Relaxed structures from a DFT study of interstitial B in ZrSiO4 (I41/amd)

They can include metastable forms and reference structures, such as a clean host or a free molecule. Learned potentials proposed many of the starting structures, and made any amorphous part.

A periodic cell (BO64Si16Zr16, charge -1), relaxed in HSE06 with forces of up to 0.30 eV/Å left:
97
Lattice="6.6226 -6.6226 5.988 6.6226 6.6226 5.988 -6.6226 -6.6226 5.988" pbc="T T T"
O -1.297 -1.988 2.787
O 1.289 -1.959 2.781
Si -0.007 -1.646 3.717
Zr 3.299 1.675 3.761
O 3.379 -2.875 4.183
O 3.306 -0.432 4.151
O -0.008 -0.4 4.768
O 0.003 -2.842 4.865
Si 3.327 -1.645 5.234
Zr 0.001 -4.936 5.265
O -4.543 -4.935 5.621
O 4.549 -4.945 5.628
O -2.113 -4.981 5.684
O 2.116 -4.984 5.684
O 2.111 1.629 5.699
O 4.537 1.633 5.66
O 2.105 -1.636 6.29
O 4.532 -1.627 6.323
O 6.66 -6.485 6.418
Si -3.358 -4.965 6.731
Si 3.359 -4.966 6.733
Zr -0.001 -1.669 6.695
Zr 6.621 -1.671 6.727
Si 3.333 1.638 6.753
Zr 6.621 4.74 6.9
O 0.001 -3.766 7.129
O 6.622 2.693 7.136
O 0 -6.172 7.167
O 6.622 -3.708 7.161
O 6.621 0.345 7.193
B 6.603 -6.46 7.73
O -3.428 -6.172 7.823
O 3.429 -6.172 7.828
O -3.344 -3.749 7.806
O 3.341 -3.748 7.805
O 3.328 0.43 7.835
O 3.341 2.86 7.812
Zr -3.321 -8.3 8.239
Zr 3.321 -8.3 8.24
Si -0.002 -4.949 8.23
Zr 3.299 -1.665 8.233
Si 6.622 1.544 8.27
Si 6.613 -4.722 8.413
O -1.217 -8.25 8.638
O 1.215 -8.249 8.639
O -1.229 -1.8 8.556
O 1.224 -1.794 8.559
O 5.395 -1.657 8.693
O 7.847 -1.657 8.692
O -1.223 -4.943 9.298
O 1.218 -4.942 9.299
O 5.406 1.617 9.339
O 7.838 1.62 9.339
O 7.858 -4.666 9.46
O 5.378 -4.648 9.469
Si -0.004 -1.642 9.628
Si -0.001 -8.237 9.713
Zr 3.306 1.666 9.739
Zr 9.939 1.665 9.741
Zr 3.318 -4.947 9.751
Si 6.622 -1.624 9.752
O 3.316 -7.055 10.14
O -0.014 -0.16 10.137
O 3.236 -9.498 10.17
O 3.264 -2.865 10.17
O 9.978 -2.867 10.173
O 3.242 -0.439 10.163
O 10 -0.439 10.161
O 0 -9.433 10.802
O -0.002 -7.014 10.781
O -0.003 -2.782 10.787
O 6.623 -0.398 10.818
O 6.626 -2.797 10.875
Zr 0.002 -11.566 11.045
Si 3.291 -8.269 11.222
Zr -0.003 -4.952 11.2
Si 3.274 -1.651 11.247
Si 9.971 -1.65 11.247
Zr 6.62 -4.915 11.278
O 2.081 -4.989 11.648
O 4.507 -4.992 11.69
O 4.514 -8.264 12.277
O 2.088 -8.249 12.311
O 11.159 -1.691 12.349
O 4.513 -1.626 12.301
O 8.735 -1.624 12.303
O 2.091 -1.704 12.352
Si 3.285 -4.984 12.743
Zr 6.624 -1.625 12.716
O 6.62 -6.179 13.144
O 6.623 -3.734 13.104
O 3.292 -6.192 13.824
O 3.275 -3.764 13.804
Zr 3.32 -8.289 14.221
Si 6.62 -4.944 14.192
O 5.368 -4.776 15.204
O 7.873 -4.782 15.204

A periodic cell (BO64Si16Zr16, charge -1), relaxed in DD-RSH-CAM with forces of up to 0.17 eV/Å left:
97
Lattice="6.6226 -6.6226 5.988 6.6226 6.6226 5.988 -6.6226 -6.6226 5.988" pbc="T T T"
O -1.289 -1.974 2.783
O 1.28 -1.947 2.776
Si -0.006 -1.664 3.719
Zr 3.3 1.679 3.766
O 3.378 -2.868 4.18
O 3.308 -0.439 4.152
O -0.007 -0.421 4.763
O 0.004 -2.845 4.873
Si 3.329 -1.645 5.232
Zr 0.001 -4.942 5.265
O -4.532 -4.935 5.619
O 4.538 -4.944 5.625
O -2.12 -4.978 5.684
O 2.123 -4.98 5.683
O 2.12 1.633 5.7
O 4.531 1.638 5.662
O 2.115 -1.64 6.287
O 4.526 -1.63 6.32
O 6.66 -6.484 6.408
Si -3.357 -4.963 6.732
Si 3.358 -4.964 6.733
Zr -0.002 -1.669 6.691
Zr 6.621 -1.666 6.732
Si 3.333 1.638 6.755
Zr 6.621 4.751 6.893
O 0 -3.777 7.133
O 6.622 2.697 7.136
O 0 -6.167 7.169
O 6.621 -3.698 7.187
O 6.621 0.353 7.201
B 6.603 -6.446 7.713
O -3.421 -6.163 7.824
O 3.421 -6.162 7.828
O -3.344 -3.754 7.807
O 3.341 -3.753 7.805
O 3.331 0.436 7.833
O 3.341 2.851 7.816
Zr -3.321 -8.302 8.239
Zr 3.322 -8.303 8.241
Si -0.001 -4.952 8.233
Zr 3.301 -1.664 8.23
Si 6.622 1.553 8.268
Si 6.613 -4.711 8.429
O -1.223 -1.792 8.542
O 1.218 -1.786 8.546
O -1.21 -8.253 8.641
O 1.208 -8.252 8.641
O 5.402 -1.652 8.697
O 7.841 -1.653 8.696
O -1.216 -4.945 9.299
O 1.212 -4.944 9.301
O 5.412 1.62 9.338
O 7.831 1.623 9.337
O 5.384 -4.654 9.482
O 7.851 -4.671 9.473
Si -0.004 -1.645 9.611
Si -0.001 -8.242 9.715
Zr 3.309 1.666 9.739
Zr 9.936 1.664 9.74
Zr 3.317 -4.943 9.756
Si 6.622 -1.62 9.754
O 3.313 -7.062 10.14
O -0.013 -0.178 10.14
O 3.237 -9.49 10.167
O 3.265 -2.858 10.169
O 9.977 -2.859 10.171
O 3.249 -0.446 10.164
O 9.993 -0.446 10.162
O 0 -9.432 10.802
O -0.001 -7.024 10.78
O -0.003 -2.779 10.769
O 6.623 -0.402 10.818
O 6.625 -2.787 10.876
Zr 0.003 -11.584 11.034
Si 3.29 -8.269 11.22
Zr -0.002 -4.958 11.2
Si 3.28 -1.651 11.245
Si 9.966 -1.65 11.245
Zr 6.62 -4.916 11.287
O 2.087 -4.985 11.651
O 4.498 -4.989 11.691
O 2.093 -8.251 12.309
O 4.505 -8.267 12.274
O 2.104 -1.705 12.35
O 11.146 -1.693 12.348
O 4.508 -1.628 12.303
O 8.74 -1.628 12.305
Si 3.285 -4.984 12.745
Zr 6.623 -1.624 12.718
O 6.62 -6.167 13.142
O 6.622 -3.739 13.105
O 3.288 -6.187 13.822
O 3.277 -3.772 13.807
Zr 3.319 -8.287 14.217
Si 6.62 -4.941 14.19
O 5.378 -4.794 15.206
O 7.863 -4.799 15.207

A periodic cell (BO64Si16Zr16, charge -2, atomic moments summing to 0.6 μB), relaxed in r2SCAN:
97
Lattice="6.6226 -6.6226 5.988 6.6226 6.6226 5.988 -6.6226 -6.6226 5.988" pbc="T T T"
O 0.859 -0.626 2.186
O -1.211 -1.792 2.631
O 1.536 -2.449 3.268
Si 0.14 -1.651 3.6
Zr 3.279 1.687 3.732
O 3.246 -0.423 4.157
O 3.7 -2.902 4.26
O 0.06 -0.414 4.728
O -0.226 -2.817 4.848
Zr -0.018 -4.889 5.22
Si 3.341 -1.661 5.217
O -4.519 -4.896 5.627
O -2.103 -4.964 5.651
O 4.536 -5.036 5.67
O 2.091 -4.889 5.654
O 2.087 1.667 5.671
O 4.517 1.675 5.65
O 2.091 -1.722 6.253
O 4.51 -1.507 6.342
Zr 6.535 4.934 6.532
Zr -0.032 -1.643 6.619
Si 3.315 -4.955 6.724
Si -3.322 -4.935 6.723
Zr 6.593 -1.601 6.698
Si 3.304 1.67 6.731
O 0 -6.148 7.14
O 6.597 0.452 7.138
O 6.655 2.848 7.112
O -0.021 -3.719 7.158
O 6.5 -3.58 7.173
B 6.867 -6.268 7.346
O 3.295 -6.165 7.808
O -3.326 -6.138 7.805
O -3.325 -3.705 7.78
O 3.339 -3.728 7.786
O 3.285 0.458 7.805
O 3.288 2.892 7.795
Zr 3.342 -8.268 8.221
Si -0.018 -4.945 8.219
Zr 3.293 -1.634 8.208
Si 6.619 1.666 8.22
Zr -3.499 -8.258 8.261
Si 6.607 -4.716 8.31
O 1.202 -8.273 8.648
O -1.257 -8.229 8.615
O -1.263 -1.657 8.572
O 1.204 -1.662 8.579
O 5.359 -1.585 8.688
O 7.806 -1.616 8.665
O -1.245 -4.962 9.281
O 1.209 -4.956 9.282
O 7.816 1.561 9.307
O 5.379 1.689 9.27
O 5.378 -4.768 9.391
O 7.833 -4.643 9.404
Si -0.034 -1.683 9.612
Si -0.044 -8.293 9.698
Zr 3.308 -4.939 9.722
Si 6.587 -1.594 9.745
Zr 3.293 1.678 9.72
Zr 9.925 1.729 9.723
O 3.277 -9.477 10.144
O 3.313 -7.037 10.124
O 3.284 -2.856 10.12
O 9.916 -2.842 10.13
O 9.892 -0.399 10.131
O 3.24 -0.417 10.15
O -0.047 -2.919 10.665
O -0.049 -0.465 10.671
O -0.02 -9.492 10.789
O -0.031 -7.045 10.758
O 6.576 -2.8 10.841
O 6.585 -0.374 10.807
Zr -0.002 -11.668 11.249
Si 3.284 -8.25 11.202
Zr -0.011 -4.975 11.201
Zr 6.613 -4.928 11.238
Si 3.285 -1.651 11.211
Si 9.855 -1.62 11.195
O 2.084 -4.949 11.629
O 4.513 -4.971 11.658
O 2.059 -8.236 12.269
O 4.478 -8.203 12.286
O 2.058 -1.748 12.257
O 11.073 -1.654 12.257
O 4.5 -1.617 12.265
O 8.658 -1.623 12.282
Si 3.293 -4.945 12.72
Zr 6.56 -1.615 12.732
O 6.623 -6.181 13.109
O 6.6 -3.743 13.153
O 3.256 -6.165 13.779
O 3.341 -3.736 13.792
Zr 3.27 -8.234 14.198
Si 6.601 -4.979 14.21
O 5.371 -5.032 15.256
O 7.828 -4.979 15.273

A periodic cell (BO64Si16Zr16, charge -2, atomic moments summing to 0.6 μB), relaxed in r2SCAN:
97
Lattice="6.6226 -6.6226 5.988 6.6226 6.6226 5.988 -6.6226 -6.6226 5.988" pbc="T T T"
O -1.256 -1.613 2.646
O 1.186 -1.637 2.645
Si -0.036 -1.577 3.71
Zr 3.272 1.665 3.753
O 3.292 -2.862 4.153
O 3.3 -0.431 4.174
O -0.003 -2.795 4.771
O -0.033 -0.38 4.797
Zr 0.033 -4.879 5.035
Si 3.297 -1.649 5.234
O 2.119 -4.999 5.615
O 4.515 -4.941 5.642
O 4.525 1.655 5.624
O -4.699 -4.845 5.676
O 2.087 1.679 5.668
B -2.01 -5.21 5.849
O 2.075 -1.632 6.297
O 4.509 -1.631 6.308
O -1.029 -5.826 6.676
Si 3.301 -4.963 6.723
Zr -0.01 -1.687 6.724
Zr 6.601 -1.637 6.711
Si 3.324 1.678 6.725
Zr 6.578 5.008 6.713
Si -3.562 -4.952 6.813
O 0.137 -3.756 7.122
O 6.629 0.452 7.082
O 6.625 2.919 7.075
O 6.583 -6.15 7.168
O 6.552 -3.703 7.191
O 0.793 -6.503 7.759
O 3.405 -6.16 7.809
O 3.278 -3.724 7.773
O 3.324 0.45 7.788
O 3.376 2.907 7.771
O -3.635 -6.177 7.907
O -3.51 -3.722 7.894
Si -0.005 -5.107 8.091
Si 6.651 1.69 8.114
Zr 3.238 -8.269 8.226
Zr -3.343 -8.246 8.224
Si 6.562 -4.931 8.248
Zr 3.288 -1.637 8.223
O -1.232 -8.213 8.647
O -1.241 -1.657 8.627
O 1.199 -1.621 8.647
O 7.823 -1.628 8.623
O 5.384 -1.584 8.653
O 1.246 -8.667 8.751
O -1.242 -5.027 9.219
O 5.432 1.705 9.174
O 7.886 1.702 9.168
O 5.341 -4.929 9.31
O 7.767 -4.92 9.344
O 1.162 -4.741 9.339
Si 0.005 -8.308 9.708
Zr 3.233 -4.949 9.711
Si -0.029 -1.629 9.705
Si 6.618 -1.629 9.714
Zr 9.942 1.666 9.705
Zr 3.39 1.658 9.752
O 3.233 -7.058 10.145
O 3.308 -2.864 10.142
O 3.24 -0.448 10.119
O 9.917 -0.428 10.133
O 3.381 -9.503 10.161
O 9.938 -2.857 10.16
O 0.066 -7.058 10.744
O -0.149 -9.477 10.833
O -0.076 -2.823 10.789
O 6.584 -2.844 10.768
O -0.043 -0.404 10.772
O 6.714 -0.402 10.76
Zr -0.013 -4.934 11.11
Zr -0.055 -11.56 11.189
Si 3.299 -8.282 11.215
Zr 6.582 -4.904 11.235
Si 3.279 -1.645 11.214
Si 9.912 -1.638 11.223
O 4.492 -4.967 11.631
O 2.064 -4.946 11.649
O 2.072 -8.306 12.276
O 4.509 -8.262 12.299
O 8.702 -1.686 12.294
O 2.048 -1.643 12.271
O 4.482 -1.641 12.297
O 11.132 -1.601 12.283
Si 3.289 -4.949 12.71
Zr 6.603 -1.468 12.752
O 6.618 -6.169 13.139
O 6.573 -3.71 13.106
O 3.3 -6.177 13.773
O 3.306 -3.723 13.773
Zr 3.284 -8.275 14.213
Si 6.638 -4.923 14.189
O 5.389 -4.937 15.249
O 7.836 -4.947 15.28
